Computed values

Formula	Symmetry	System	experiment	Theory	Volume [Å³/atom]
K$_{2}$LiBi	P6$_{3}$/mmc	-	-	GGA-PBE	37
BaYb$_{3}$O$_{4}$	I4/mmm	-	-	r²SCAN	16
AuBi$_{2}$I	P$\bar{3}$m1	-	-	r²SCAN	34
PdAu$_{3}$Sb$_{2}$	R$\bar{3}$m	-	-	r²SCAN	22
La2ThI2Br5	No. 139	-	-	r2SCAN+U	33
LiSbO2	Pc	-	-	GGA-PBE	18
lithium molybdate (Li$_{2}$MoO$_{4}$)	Pmn2$_{1}$	ISPIN = 1	Li2MoO4 (R-3): volume = 13.49 Å³/atom (150 K, diffraction)	r²SCAN	13
HfCu$_{2}$Si$_{2}$	I4/mmm	-	-	r²SCAN	14
Th$_{2}$H$_{2}$Se	P$\bar{3}$m1	-	-	r²SCAN	19
Sc$_{2}$OsCl$_{2}$	P$\bar{3}$m1	-	-	r²SCAN	21
GdBeGa	P$\bar{6}$m2	-	-	r²SCAN	19
RbLaCdTe$_{3}$	Cmcm	-	-	r2SCAN+rVV10	37
LiVN$_{2}$	R$\bar{3}$m	-	-	r²SCAN	9
LiCu$_{2}$PS$_{4}$	Pmn2$_{1}$	-	-	GGA-PBE	18
Ni$_{2}$ZrSi	P6$_{3}$/mmc	-	-	r2SCAN+rVV10	14
GeCl4	P21/c	-	volume = 29.76 Å³/atom (193 K, diffraction)	r2SCAN+rVV10	28
Lu$_{3}$Ag$_{3}$Sn$_{2}$Se$_{8}$	R$\bar{3}$m	-	-	r2SCAN+rVV10	24
Cs$_{2}$FeCl$_{6}$	Fm$\bar{3}$m	-	-	r2SCAN+U	30
Li$_{2}$SrSb$_{2}$	P4/nmm	-	-	r2SCAN+rVV10	25
sodium monophosphide (NaP)	C222$_{1}$	-	NaP (P212121): volume = 21.60 Å³/atom (diffraction)	r²SCAN	24
Na$_{2}$H(OH)	Pma2	-	-	GGA-PBE	14
Tl$_{2}$Hf(BO$_{3}$)$_{2}$	R$\bar{3}$m	-	-	r²SCAN	14
KMnCrBr$_{6}$	Pc	-	-	r2SCAN+U	29
Cs$_{2}$AgCl$_{4}$	P4/mmm	-	-	HSE	40